First-principles data

We ran DFT-r2SCAN on the neutral potassium vacancy in K3AuTe in Pnma (K-rich) and found that its energy of formation is 2.6 eV. We ran DFT-r2SCAN on Ag2MgIn2S5 in C2221 and found that its mass density is 4.34 g/cm^3, its energy above the lowest-energy combination of other phases is 7 meV atom⁻¹ and its atomization energy per atom is 3.48 eV per atom. We ran DFT-r2SCAN on NaNbS2 in P63/mmc and found that its net spin moment is 0.0 μB/atom. When Zn2VO4 in Imma is calculated with r2SCAN+U, the formation energy is -2.0 eV per atom. We ran DFT-r2SCAN on Mn2FeIr in F-43m and found that its largest local moment is 3.75 Bohr magnetons, its net magnetization is 0.64 T, its unsigned degree of spin polarisation at EF is 62 % and its lowest energy among non-FM spin configurations, referenced to FM is -170 meV per magnetic atom. When Zn2Ge3O8 in P4332 is calculated with DFT-HSE06, the calculated direct gap Eg^dir is 4.63 eV. We ran DFT-r2SCAN on GdMo16O44 in R-3 and found that its shear modulus is 31 GPa and its tensile modulus is 75 GPa. When Gd3YO6 in R-3 is calculated with DFT-HSE06, the formation energy is -3.6 eV per atom. When RbAu3Se2 in P-3m1 is calculated with DFT-HSE06, the calculated energy band gap is 1.9 eV. We ran a fit to the RPA's screening (on r2SCAN's bands) on CaTi2SnO6 in Pmc21 and found that its range-separation parameter is 1.40 Å⁻¹. We ran the study of doping limits (r2SCAN+rVV10, against HSE06's band edges) on Bi2OSe2 in P4/nmm and found that its E_CBM − E_pin for n-type doping is 0.02 eV and its Fermi-level limit for hole doping, measured upward from the top of the valence band is 0.11 eV. When Y3Ni6Cu2 in Im-3m is calculated with DFT-r2SCAN, the net spin moment is 0.0 μB/atom. When CaPdSn2(021) surface in Cmcm is calculated with DFT-r2SCAN, the surface energy per unit area is 0.6 J/m^2. We ran r2SCAN+U on Y7AlCr8Te8O48(1-101) surface in P-1 (remark: may be polar) and found that its surface energy per unit area is 1.2 J/m^2. We ran r2SCAN+U+rVV10 on MnNbOF5·4H2O in P21 and found that its net spin moment is 0.0 μB/atom. When Gd4Mo4O11 in Pbam is calculated with DFT-HSE06, the calculated direct gap Eg^dir is 0.75 eV and the calculated SOC-corrected band gap is 0.74 eV. When HfNb6Mo2(001) surface in C2/m is calculated with DFT-r2SCAN, the surface energy per unit area is 2.4 J/m^2. When Sc2CuSb4(001) surface in P-4m2 is calculated with DFT-r2SCAN, the O adsorption energy (r2SCAN) is -0.814 eV. When Fe5Sn7(110) surface in I4mm is calculated with DFT-r2SCAN, the surface energy per unit area is 0.8 J/m^2. When the (211) surface of AgAlSnS4 in I-4 is calculated with DFT-r2SCAN (remark: perhaps lowered by a distortion), the surface energy per unit area is 0.6 J/m^2. When Sb2TeS5 in Cmcm is calculated with r2SCAN+D4, the net spin moment is 0.0 μB/atom. We ran DFT-r2SCAN on Ag2HgSiO4 in Fmm2 and found that its mass density is 7.34 g/cm^3, its energy above the lowest-energy combination of other phases is 81 meV atom⁻¹ and its atomization energy per atom is 4.00 eV per atom. When strontianite (SrCO3) in Pnma is calculated with r2SCAN+rVV10, the shear modulus is 34 GPa and the tensile modulus is 89 GPa. When it is measured, the shear modulus is 31 GPa (Brillouin scattering). When ThNbN3 in Cmcm is calculated with DFT-r2SCAN, the formation energy is -1.6 eV per atom.